Calculated properties

When MnFeZrGe2 [I-4m2] (at a pressure of 1.5 GPa) is calculated with mTASK, the DOS within ~0.2 eV of EF is 0.358 states/eV per atom, the spin polarisation in the vicinity of the Fermi level is -30.25 % and the maximum local spin moment is 3.508 Bohr magnetons.
When MgLa3S [Pmmm] is calculated with r2SCAN+rVV10, the DOS within ~0.2 eV of EF is 0.883 states/eV per atom.
We ran r2SCAN on TiTaCo4Ag2 [P-4m2] (remark: doubtful: the cells may be in different spin or electronic states, so their differences needn't come from the stated change) and found that its DOS within ~0.2 eV of EF is 0.430 states/eV per atom, its spin polarisation in the vicinity of the Fermi level is -73.90 % and its maximum local spin moment is 0.869 Bohr magnetons.
When MgPtGa [P-62m] is calculated with HSE06, the DOS within ~0.2 eV of EF is 0.214 states/eV per atom.
When PuRh2Si2 [I4/mmm] ((100) plane strained biaxially by +1%) is calculated with HSE06 (remark: not the ground state), the DOS within ~0.2 eV of EF is 0.298 states/eV per atom, the spin polarisation in the vicinity of the Fermi level is 0.18 % and the maximum local spin moment is 4.872 Bohr magnetons.
When AgZnGa2 [Cmcm] is calculated with r2SCAN, the DOS within ~0.2 eV of EF is 0.277 states/eV per atom.
We ran rev-vdW-DF2 on PbSiC2 [Pmm2] and found that its DOS within ~0.2 eV of EF is 0.334 states/eV per atom.
We ran mBEEF on AgInSn [C2/m] (+2% uniaxial deformation along [001], cell otherwise fixed) and found that its DOS within ~0.2 eV of EF is 0.454 states/eV per atom.
We ran HSE06 on orthorhombic SrCuO2 ([001] axis strained uniaxially by -2.4%) and found that its DOS within ~0.2 eV of EF is 0.107 states/eV per atom.
In experiments on MnB2 (P6/mmm), the ordered moment is 2.6 μB (for Mn, by neutron diffraction). We ran HSE06 on AlB2-type MnB2 (remark: not the ground state; doubtful: it relaxed to a cell whose proportions differ from the given one's by over 8%) and found that its DOS within ~0.2 eV of EF is 0.293 states/eV per atom, its spin polarisation in the vicinity of the Fermi level is 24.70 % and its maximum local spin moment is 3.987 Bohr magnetons.
When La3Pt2CuIn3 [P-62m] (+4.5% [0001]/[1-100] shear strain) is calculated with r2SCAN+D3(BJ)-ATM, the DOS within ~0.2 eV of EF is 0.571 states/eV per atom, the elastic strain energy is 7.337 meV/atom and the σ_shear is 2.211 GPa.
When AgSO4 [I-4] is calculated with rMS-RPBEl (remark: doubtful: it relaxed to a cell whose proportions differ from the given one's by over 8%), the DOS within ~0.2 eV of EF is 0.637 states/eV per atom.
We ran r2SCAN on TiTaFeIr [F-43m] and found that its DOS within ~0.2 eV of EF is 0.616 states/eV per atom, its average electron speed at the Fermi level is 3.497 10⁵ m/s, its spin polarisation in the vicinity of the Fermi level is 46.23 %, its isotropic shear modulus μ (Hill approximation) is 77.87 GPa, its E_VRH is 209.2 GPa and its second-order elastic constant C11 is 314.7 GPa.
When A15 Cr3Rh [Pm-3n] (+0.5% biaxial strain in the (001) plane) is calculated with r2SCAN, the DOS within ~0.2 eV of EF is 1.500 states/eV per atom, the elastic strain energy is 1.034 meV/atom and the avg. in-plane stress (+ = tension) is 2.605 GPa.
When CrPTe3 [C2/m] ((001) plane strained biaxially by +1%) is calculated with rev-vdW-DF2, the DOS within ~0.2 eV of EF is 0.372 states/eV per atom, the spin polarisation in the vicinity of the Fermi level is -4.08 %, the maximum local spin moment is 2.818 Bohr magnetons, the elastic strain energy is 1.605 meV/atom and the avg. in-plane stress (+ = tension) is 0.905 GPa.
When MgTaCo4Ga2 [P4/mmm] ([110] axis strained uniaxially by +1.5%) is calculated with r2SCAN, the DOS within ~0.2 eV of EF is 0.482 states/eV per atom, the spin polarisation in the vicinity of the Fermi level is 45.01 %, the maximum local spin moment is 0.557 Bohr magnetons, the elastic strain energy is 1.332 meV/atom and the axial stress under uniaxial loading (tensile positive) is 2.232 GPa.
When CuIn5 [P4/mmm] is calculated with optB88-vdW (remark: doubtful), the DOS within ~0.2 eV of EF is 0.428 states/eV per atom.
When Mo8Pd [I4/mmm] is calculated with LDA, the DOS within ~0.2 eV of EF is 0.972 states/eV per atom.
When AuPb [P63/mmc] is calculated with HSE06, the DOS within ~0.2 eV of EF is 0.344 states/eV per atom, the average electron speed at the Fermi level is 11.82 10⁵ m/s, the isotropic shear modulus μ (Hill approximation) is 15.94 GPa, the E_VRH is 44.28 GPa, the second-order elastic constant C11 is 77.22 GPa and the second-order elastic constant C12 is 61.75 GPa.
We ran vdW-DF on NbRuFeIn [F-43m] ((001) biaxial strain, ε∥ = +3%, ε⊥ = 0) and found that its DOS within ~0.2 eV of EF is 0.339 states/eV per atom, its average electron speed at the Fermi level is 1.663 10⁵ m/s, its elastic strain energy is 33.82 meV/atom and its avg. in-plane stress (+ = tension) is 10.23 GPa.
We ran r2SCAN on TiCu5 [F-43m] (+1.5% uniaxial deformation along [110], cell otherwise fixed) and found that its DOS within ~0.2 eV of EF is 0.669 states/eV per atom, its elastic strain energy is 2.201 meV/atom and its axial stress under uniaxial loading (tensile positive) is 3.649 GPa.
When TaCuTe2 [P21/m] is calculated with r2SCAN, the DOS within ~0.2 eV of EF is 0.283 states/eV per atom.
When Ir3CuAl3 [R3m] ((10-10) biaxial strain, ε∥ = -3.6%, ε⊥ = 0) is calculated with r2SCAN, the DOS within ~0.2 eV of EF is 0.534 states/eV per atom, the elastic strain energy is 63.18 meV/atom and the avg. in-plane stress (+ = tension) is -21.92 GPa.
We ran optB88-vdW on HfTiVTe6 [P3m1] and found that its DOS within ~0.2 eV of EF is 0.550 states/eV per atom, its spin polarisation in the vicinity of the Fermi level is 41.43 % and its maximum local spin moment is 1.588 Bohr magnetons.